| compound | space group | system | method | remark | result | expt. |
|---|---|---|---|---|---|---|
| MnFeNiO₄ | Imma | - | GGA-PBEsol | - | cell length a 5.820 Å; b lattice parameter 5.823 Å; length of lattice vector c 8.136 Å; density 5.624 g/cc; mean NN distance 1.911 Å; shortest bond length from Fe to its first coordination sphere 1.880 Å | - |
| ZrGeSi2O8 | R3m | - | rigid-ion Morse (force field) | - | lowest zone-center optical phonon frequency (negative if imaginary) -154.0 cm⁻¹ | - |
| NiCl2 | - | sheet, +2.4% biaxial strain in its plane | PBE+U | - | largest local magnetic moment (spin contribution) 1.711 μB; E_strain 7.660 meV per atom; average in-plane stress (tensile positive) 1.345 N/m | - |
| YMg | Pm3̄m | at the lattice parameters of YZn | r²SCAN | - | near-Fermi-level density of states (DOS, window half-width ≈ 0.2 eV) 1.028 states/eV per atom; Fermi-surface average of vF 3.359 10⁵ m/s | - |
| TiSnS2Se2 | P3m1 | - | PBE+D3(BJ) | - | mean atomic volume 22 A^3/atom | - |
| Y₂ScAlN₄ | P2/m | - | GGA-PBE | - | mean atomic volume 12 A^3/atom | - |
| Ag₄V₂O₇ | P3̄m1 | - | PBE+U | - | E_f -1.2 eV per atom | - |
| GeSi₂N₄ | R3m | uniaxial strain ∥ [0001]: +1.5% | GGA-PBE | - | lowest zone-center optical phonon frequency (negative if imaginary) 212.3 cm⁻¹; average electronic part of the relative permittivity 5.898 | - |
| α-Si3N4 | P31c | -0.5% biaxial strain in the (0001) plane | GGA-PBE | - | mean atomic volume 11 A^3/atom | unstrained Si3N4 (P31c): volume = 10.49 Å³/atom (diffraction) |
| InSe | - | sheet, both in-plane lattice constants changed by -1.5% | DFT-LDA | - | theoretical energy band gap 1.5 eV | - |
| W2Mo2Te5SSe2 | Cm | +1.2% biaxial strain in the (100) plane | r2SCAN+rVV10 | - | mean atomic volume 24 A^3/atom | - |
| CdHgSTe | Pmm2 | +1% (001) biaxial strain, out-of-plane dimension fixed | GGA-PBE | - | mean NN distance 2.719 Å; shortest bond length from S to its first coordination sphere 2.620 Å; maximum distance from S to its first-shell neighbors 2.670 Å | - |
| NiAgIn₄ | I422 | +1% (001) biaxial strain | RPBE | - | theoretical energy band gap 0.0 eV | - |
| wurtzite GaAs | P6₃mc | - | GGA-PBE | without LO-TO splitting | top zone-centre optical mode 253 cm⁻¹ | GaAs (P63mc): highest zone-centre phonon = 267 cm⁻¹ (nanostructure, Raman scattering at room temperature) |
| Ba₂SiN₂Cl₂ | C2/m | under 2 GPa pressure | GGA-PBE | - | mean atomic volume 25 A^3/atom | - |
| Ag5NiSn2 | Pmm2 | - | DFT-LDA | - | near-Fermi-level density of states (DOS, window half-width ≈ 0.2 eV) 0.333 states/eV per atom; G_Hill 33.34 GPa; VRH Young's modulus 91.87 GPa; Poisson's ratio (Voigt–Reuss–Hill average) 0.378; longitudinal wave velocity of the polycrystalline aggregate 4.034 km/s; vt (polycrystal) 1.788 km/s | - |
| Li2BiSbS4 | Pmma | at 1.5 GPa | r²SCAN | - | cell length a 5.512 Å; b lattice parameter 5.322 Å; length of lattice vector c 11.05 Å; density 4.845 g/cc; mean NN distance 2.661 Å; change in cell volume -2.229 % | - |
| NaBaCo₂F₇ | Imma | - | r²SCAN | - | largest local magnetic moment (spin contribution) 2.750 μB | - |
| SiGe | P3m1 | - | GGA-PBE | - | c33 171.1 GPa; c44 46.20 GPa; Poisson's ratio (Voigt–Reuss–Hill average) 0.206; empirically estimated Vickers hardness 8.275 GPa; longitudinal wave velocity of the polycrystalline aggregate 6.250 km/s; vt (polycrystal) 3.803 km/s | - |
| TiSn₃Se₈ | C2/m | +2% (100) biaxial strain | PBE+D3(BJ) | - | mean atomic volume 25 A^3/atom | - |
| HfMoSi₄ | Cmme | at the lattice parameters of WMoSi₄ | LDA (VWN) | doubtful | near-Fermi-level density of states (DOS, window half-width ≈ 0.4 eV) 0.292 states/eV per atom | - |
| Ni₂GeSi | P2₁ | +1.2% (001) biaxial strain | GGA-PBEsol | - | near-Fermi-level density of states (DOS, window half-width ≈ 0.2 eV) 0.368 states/eV per atom; E_strain 1.639 meV per atom; average in-plane stress (tensile positive) 1.913 GPa | - |
| rhombohedral double perovskite Ba₂BiTaO₆ | - | - | GGA-PBEsol | doubtful: it includes the strain energy of another functional's geometry | energy relative to the C2/m phase 0.84 meV per atom | - |
| Ba₂SnTiO₆ | Amm2 | +0.5% (001) biaxial strain | rigid-ion Morse (force field) | doubtful | E_strain 0.685 meV per atom; average in-plane stress (tensile positive) 1.609 GPa | - |
| rock-salt RbBr | Fm3̄m | - | GGA-PBE | - | cell length a 7.019 Å; density 3.177 g/cc; mean NN distance 3.509 Å; shortest bond length from Br to its first coordination sphere 3.509 Å; maximum distance from Br to its first-shell neighbors 3.509 Å | a = 6.854 Å (298 K), density = 3.35 g/cm³ (cubic, 298 K) |
| SiO₂ | P6₃22 | - | PET-MAD-S 1.6 (machine-learned potential) | - | mean atomic volume 16 A^3/atom | SiO2 (P3221): volume = 12.55 Å³/atom (diffraction) |
| Al₄Se₃S | P3m1 | -0.8% (0001) biaxial strain | PET-MAD-S 1.6+D3(BJ) (machine-learned potential) | - | mean atomic volume 24 A^3/atom | - |
| InGa₃Al₂As₆ | P3m1 | +1% (112̄0) biaxial strain | r²SCAN | - | conduction-band effective mass 0.07 m₀ | - |
| SrPbTi₂O₆ | P4/mmm | -1% (001) biaxial strain | vdW-DF-cx | doubtful | conduction-band effective mass 0.61 m₀ | - |
| InGa₃S₄ | P3m1 | - | SevenNet-0 (machine-learned potential) | doubtful: it includes the strain energy of another functional's geometry | E_f -0.6 eV per atom | - |
| SnGe7 | Amm2 | +1% uniaxial strain along [100] | GGA-PBEsol | - | cell length a 4.140 Å; b lattice parameter 8.188 Å; length of lattice vector c 11.56 Å; density 5.313 g/cc; mean NN distance 2.487 Å; shortest bond length from Sn to its first coordination sphere 2.580 Å | - |
| hexagonal Co₂Ge | P6₃/mmc | - | LAK | - | near-Fermi-level density of states (DOS, window half-width ≈ 0.2 eV) 0.855 states/eV per atom | - |